First-principles data

At the MACE-MPA-0 (machine-learned potential) level, C2Ge2PbSi3 (space group Fmm2) shows a V/N of 17.5 Å^3/atom.
At the DFT (PBEsol) level, CoCuMoRh (space group I-4m2) (remark: doubtful: it relaxed to a cell whose proportions differ from the given one's by over 8%) shows a V/N of 12.5 Å^3/atom.
At the DFT-LDA level, Hg2MgS3 (space group Cm) shows a V/N of 23.5 Å^3/atom.
At the MACE-MPA-0 (machine-learned potential) level, Cu4GeS8SiZn2 (space group Amm2) shows a V/N of 18.8 Å^3/atom.
At the hybrid DFT (HSE06) level, ordered ZnS0.25Se0.75 (space group P3m1) shows a V/N of 22.4 Å^3/atom.
At the PET-OMat-S (machine-learned potential) level, double perovskite CoFeLa2O6 (space group R-3) shows a V/N of 11.8 Å^3/atom.
At the HSE06+D3(BJ) level, Hf4SeTa4Te3 (space group I4mm) shows a V/N of 20.5 Å^3/atom.
According to PET-OMat-S (machine-learned potential), NiPtSi2 (space group Pmn21) has a V/N of 13.8 Å^3/atom.
At the PET-OMat-S (machine-learned potential) level, As2BaCaCd (space group Cmc21) shows a V/N of 29.0 Å^3/atom.
Experiment gives Rb2O (Fm-3m) a volume of 25.52 Å³/atom (diffraction). According to DFT-LDA, antifluorite Rb2O (space group Fm-3m) has a V/N of 23.3 Å^3/atom.
According to DFT (r2SCAN), AuLa (space group Pnma) has a V/N of 27.5 Å^3/atom.
According to PET-OMAD-S (machine-learned potential), Nb4V2Mo3 (space group P-3m1) has a V/N of 15.7 Å^3/atom.
According to DFT (r2SCAN), C2F4LuSc3 (space group Cm) (remark: doubtful: it relaxed to a cell whose proportions differ from the given one's by over 8%) has a V/N of 12.6 Å^3/atom.
Experiment gives TaC (Fm-3m) a volume of 11.04 Å³/atom (diffraction). At the DFT (PBEsol) level, rock-salt TaC (space group Fm-3m) shows a V/N of 10.9 Å^3/atom.
According to r2SCAN+D3(BJ), Mg2Pd3Sn (space group P-3m1) has a V/N of 16.0 Å^3/atom.
According to r2SCAN+D3(BJ), CaI6Sr2 (space group C2/m) has a V/N of 44.2 Å^3/atom.
According to MACE-MPA-0 (machine-learned potential), Ag2CaGaS4 (space group I-42m) has a V/N of 21.3 Å^3/atom.
Measurements on O6Ta2V (P42/mnm) find a volume of 11.05 Å³/atom (diffraction). At the DFT (r2SCAN) level, O6Ta2V (space group C2/m) shows a V/N of 12.5 Å^3/atom.
According to MACE-MPA-0 (machine-learned potential), Co3Fe2Mn (space group P4/mmm) has a V/N of 11.7 Å^3/atom.
According to PET-OMAD-S (machine-learned potential), CdHg2Te3 (space group Cmc21) has a V/N of 34.5 Å^3/atom.
At the DFT (PBEsol) level, Ca2LaY (space group P4mm) shows a V/N of 36.3 Å^3/atom.
According to PET-OMat-S (machine-learned potential), Ba2Sn4TlZn3 (space group P-4m2) has a V/N of 28.3 Å^3/atom.
According to DFT (PBEsol), H-phase AlNTi2 has a V/N of 12.9 Å^3/atom.
When AgCd2GaS4 (Pmn21) is measured, the volume is 23.30 Å³/atom (293 K, diffraction). According to DFT (r2SCAN), AgCd2GaS4 (space group I-42m) has a V/N of 23.4 Å^3/atom.
According to SevenNet-l3i5+D3(BJ) (machine-learned potential), GaInS5Te (space group P1) has a V/N of 25.8 Å^3/atom.
At the DFT (PBEsol) level, BaPbCl4 (space group P4/mmm) shows a V/N of 29.5 Å^3/atom.
According to DFT (r2SCAN), Fe2LaNP (space group Cmcm) has a V/N of 13.4 Å^3/atom.
According to DFT (r2SCAN), In3RhSc3Sn2 (space group P-62m) has a V/N of 21.9 Å^3/atom.
At the PET-MAD-S 1.6 (machine-learned potential) level, InNa5S4 (space group P21/m) shows a V/N of 23.2 Å^3/atom.
At the r2SCAN+rVV10 level, As2CuPdSr2 (space group P-6m2) shows a V/N of 22.7 Å^3/atom.
At the DFT (PBEsol) level, HfMoSi (space group P-62m) shows a V/N of 16.1 Å^3/atom.
According to PET-MAD-S 1.6 (machine-learned potential), CaN6Zr5 (space group C2/m) has a V/N of 12.4 Å^3/atom.